DFT results

[DFT (r2SCAN)] BaNi2Ge [No. 59]: volume = 20.5 Å³ per atom
[r2SCAN+rVV10] HgAu2S2 [No. 64]: volume = 23.9 Å³ per atom
[r2SCAN+U+rVV10] AgPdMoCl6 [No. 18]: volume = 22.6 Å³ per atom
[hybrid DFT (HSE06)] RbSbF6 [R-3]: volume = 25.2 Å³ per atom
[r2SCAN+rVV10] Ba2MgCd3Bi4 [No. 115]: volume = 32.0 Å³ per atom
[DFT (r2SCAN)] Heusler Pd2HfAl: volume = 16.3 Å³ per atom
[DFT (r2SCAN)] Li3B2O4F [No. 15]: volume = 8.6 Å³ per atom
[DFT (PBE)] LiCaGaF6 [No. 163]: volume = 12.7 Å³ per atom
[hybrid DFT (HSE06)] calcium carbonate [No. 19]: volume = 12.4 Å³ per atom [experiment: volume 12.11 Å³/atom (diffraction)]
[DFT (r2SCAN)] AgMn2FeSe4 [No. 31]: volume = 24.5 Å³ per atom
[DFT (r2SCAN)] ThNbN3 [No. 161]: volume = 13.4 Å³ per atom
[r2SCAN+U] Li2Mn3O2F4 [C2]: volume = 11.7 Å³ per atom